compound; space group; case; method; remark; top zone-centre optical mode [cm⁻¹]; observed
monoclinic CsRbIn2I6; Cm; -; PBEsol; without LO-TO splitting; 198; -
KCuCl2; I-42d; -; PET-MAD-S 1.6+D3(BJ) (machine-learned potential); "doubtful: it relaxed to a cell whose proportions differ from the given one's by over 8%; without LO-TO splitting"; 265; -
Sc2HfTe4; Cmmm; +2% biaxial strain in the (001) plane, other dimensions held; r2SCAN; without LO-TO splitting; 205; -
orthorhombic InBPAs; Pmm2; -; r2SCAN; without LO-TO splitting; 772; -
tetragonal BeSe; P4_2/mnm; -1% [001] uniaxial strain; PBEsol; without LO-TO splitting; 575; BeSe (F-43m): highest zone-centre phonon = 501 cm⁻¹ (film, Raman scattering)
orthorhombic NbTiMo2; Imm2; -; PBEsol; without LO-TO splitting; 267; -
orthorhombic BN; Fmm2; [001], [010] shear strain component = +1.8%; GFN1-xTB (tight binding); without LO-TO splitting; 1255; unstrained BN (hexagonal, AA' stacking, P63/mmc): highest zone-centre phonon = 1366 cm⁻¹ (Raman spectroscopy)
VGeAs; I4mm; on the lattice of NbGeAs; HSE06; "doubtful: the run may have ended in a false, metastable or unconverged electronic or spin state; without LO-TO splitting"; 230; -
tetragonal Li2InGaTe4; I-4; at 8 gigapascals; r2SCAN; without LO-TO splitting; 483; -
tetragonal YRu2P2; I4/mmm; [100], [001] shear strain component = +1.12%; PET-OMat-S (machine-learned potential); without LO-TO splitting; 409; -
orthorhombic Zn3Se2Te; Pmm2; -; PBEsol; without LO-TO splitting; 227; -
rhombohedral CaPdSb2O6; R3; in the unit cell of CaPdBi2O6; r2SCAN; without LO-TO splitting; 723; -
tetragonal Al4NP2Sb; P-4m2; -; PBEsol; without LO-TO splitting; 474; -
Sr3Zn3BiAs2H3; R3; at 7.5 GPa; HSE06; without LO-TO splitting; 1302; -
trigonal HfTiN; P3m1; -; r2SCAN; without LO-TO splitting; 528; -
tetragonal V2Sn; I4/mmm; +2% (100) biaxial strain; GAM; without LO-TO splitting; 299; -
rhombohedral CsNa2YCl6; R3; -; PET-OMAD-S (machine-learned potential); without LO-TO splitting; 263; -
orthorhombic TaB; Cmcm; +0.8% (001) biaxial strain; r2SCAN; without LO-TO splitting; 622; -
triclinic SrCuAgSiSSe3; P1; -; PBEsol; without LO-TO splitting; 482; -
rhombohedral ordered AlAs0.25Sb0.75; R3m; in the unit cell of Ga4AsSb3; r2SCAN; without LO-TO splitting; 366; -
CsCl-type KH; Pm-3m; +2.4% (001) biaxial strain; PBE0; without LO-TO splitting; 352; -
tetragonal Rh5Pt; P4/mmm; in the unit cell of Pd5Pt; r2SCAN; without LO-TO splitting; 193; -
monoclinic Nb3WS8; C2/m; -; r2SCAN+D3(BJ); without LO-TO splitting; 407; -
monoclinic Cs2TiCl4Br2; C2/m; in the unit cell of Cs2HfCl4Br2; vdW-DF2; without LO-TO splitting; 290; -